Computed values

| Crystal | Symmetry | Case | Functional | Remark | Result | experiment |
|---|---|---|---|---|---|---|
| RuCo2Ni | Cm, No. 8 | +1.5% biaxial strain in the (010) plane | r2SCAN meta-GGA | - | total magnetic moment per atom 1.25 μB per atom | - |
| TiPdAu | I4mm | - | SevenNet-l3i5 (machine-learned potential) | - | GH 35.39 GPa; Hill-averaged Young's modulus 98.56 GPa; C11 175.8 GPa; C12 154.8 GPa; C13 124.4 GPa; C33 217.8 GPa | - |
| Mg4SnSiO8 | P3m1, No. 156 | - | SevenNet-l3i5+D3(BJ) (machine-learned potential) | - | GH 45.71 GPa; Hill-averaged Young's modulus 120.4 GPa; C11 154.5 GPa; C12 77.35 GPa; C13 62.77 GPa; C33 296.7 GPa | - |
| SrNiAgSi | R3m, No. 160 | - | SevenNet-l3i5 (machine-learned potential) | - | bulk modulus B0 64 GPa | - |
| Lu3GeS2 | C2/c, No. 15 | - | MACE-MPA-0 (machine-learned potential) | - | formation energy -1.59 eV/atom | - |
| BaCo2Ge2 | I4/mmm | - | DFT (PBEsol) | - | formation energy -0.43 eV/atom | - |
| theta-Al2O3 | C2/m | +1.2% uniaxial strain along [100] | DFT (PBEsol) | - | mean atomic volume 9.5 Å³ per atom | unstrained Al2O3 (C2/m): volume = 9.37 Å³/atom (diffraction) |
| V2MoO8 | Cmm2 | -1% biaxial strain in the (010) plane | GW (G₀W₀@r2SCAN) | - | theoretical E_gap 1.97 eV | - |
| Ti2NbCo8Al | Fmmm, No. 69 | +2% biaxial strain in the (001) plane | r2SCAN+rVV10 | - | DOS near EF (about ±0.4 eV) 0.914 states/eV per atom | - |
| orthorhombic potassium niobate | - | at 7.5 GPa | AM05 | - | average electron effective mass 0.42 m₀ | - |
| Sc2NaInSe4 | P2/m | - | SG4 | - | formation energy -1.34 eV/atom | - |
| KLiZnTe2 | I-4m2, No. 119 | - | DFT (PBEsol) | - | formation energy -0.82 eV/atom | - |
| C6H28N6S6Si2 | P-1, No. 2 | - | r2SCAN meta-GGA | doubtful | harmonic average of the effective mass of holes over crystal directions 6.695 m₀ | - |
| LaYbSe2S | Cmc21 | - | DFT (PBEsol) | - | average electron effective mass 0.54 m₀ | - |
| BaTiP2 | R-3m | - | r2SCAN+SOC | - | DOS near EF (about ±0.2 eV) 0.220 states/eV per atom; mean Fermi velocity ⟨vF⟩ 4.862 10⁵ m/s | - |
| BaSrCrSnO6 | F-43m, No. 216 | +3% biaxial strain in the (001) plane | r2SCAN meta-GGA | - | volumetric mass density 6.177 g/cm³; avg. NN distance rNN 2.138 Å; minimum distance from Sn to its nearest neighbors 2.037 Å; largest Sn–ligand distance in the first coordination shell 2.099 Å; strain perpendicular to the (001) plane -2.054 % | - |
| In3AlAs2Sb2 | P-4m2 | - | r2SCAN meta-GGA | - | a-axis length 4.403 Å; length of lattice vector c 12.39 Å; volumetric mass density 5.285 g/cm³; avg. NN distance rNN 2.664 Å; minimum distance from In to its nearest neighbors 2.673 Å; largest In–ligand distance in the first coordination shell 2.793 Å | - |
| Hf3Pt2NiSi3 | P3m1, No. 156 | - | DFT (PBEsol) | - | mean atomic volume 17.5 Å³ per atom | - |
| Pb6S2SeTe3 | Pmmm, No. 47 | +0.75% biaxial strain in the (001) plane | r2SCAN meta-GGA | - | theoretical E_gap 0.28 eV | - |
| Nb2CoAl4 | Cm | no spin | DFT (PBEsol) | - | mean atomic volume 15.1 Å³ per atom | - |
| Mg2In2Se3Te2 | P-3m1, No. 164 | - | vdW-DF-C09 | - | average electron effective mass 0.27 m₀ | - |
| Cs2LiLaI6 | Fm-3m, No. 225 | - | HSE06 hybrid DFT | - | volumetric mass density 4.226 g/cm³; avg. NN distance rNN 3.275 Å; a-axis length 12.26 Å; mean distance between the lanthanum site and the 6 closest atoms 3.139 Å | Cs2LiLaI6 (elpasolite, Fm-3m): density = 4.3 g/cm³ (approximate value, Ce-doped) |
| Mg5MnPt6 | Immm | - | r2SCAN meta-GGA | not the ground state | formation energy -0.88 eV/atom | - |
| Ni2Ag2Cu3Al3 | Cm, No. 8 | - | PET-OMat-S (machine-learned potential) | - | formation energy -0.12 eV/atom | - |